First-principles data

compound; symmetry; case; experiment; theory; theoretical band gap Eg [eV]
rubidium hexafluorohafnate(IV); Fm-3m; -; -; r²SCAN; 8.2
V2Ir3; I4/mmm; -; -; HISS; 0.0
RuCu8; I4/mmm; external pressure of 6 GPa; -; HISS; 0.0
ZrSn2S4Se2; P3m1; uniaxially strained by +3% along [11-20]; -; DD-RSH-CAM; 1.5
NaScRuH6; F-43m; fixed NaYRuH6 cell; -; TM; 2.5
CaPd2Ge2; I4/mmm; -; band gap = 0 eV (a metal, no gap); PBEsol+DMFT; 0.0
BaIrPdO6; P312; -; -; LAK; 0.7
BiGaO3; Cm; (001) plane strained biaxially by +1%; -; revM06; 5.3
ordered SnS1.75Se0.25; R3m; -; -; GGA-PBEsol; 0.8
WTaMoRu; P4mm; -; -; MS0; 0.0
MgCuNi2C; P4/mmm; -; -; PBEsol+SOC; 0.0
RuSi4P4; P1; -; optical gap = 1.9 eV (at an unstated temperature, by diffuse reflectance); HSE; 2.2
ordered In0.4Al0.6As0.2Sb0.8; R3m; -; -; MGGAC; 0.9
La2O2Se; I4/mmm; +1% biaxial strain in the (001) plane, other dimensions held; -; r2SCAN+rVV10; 2.9
ordered Ta0.5Nb0.5Mo; Pm; -; -; HSE; 0.0
CaAuAl; P-62m; -; -; HSE; 0.0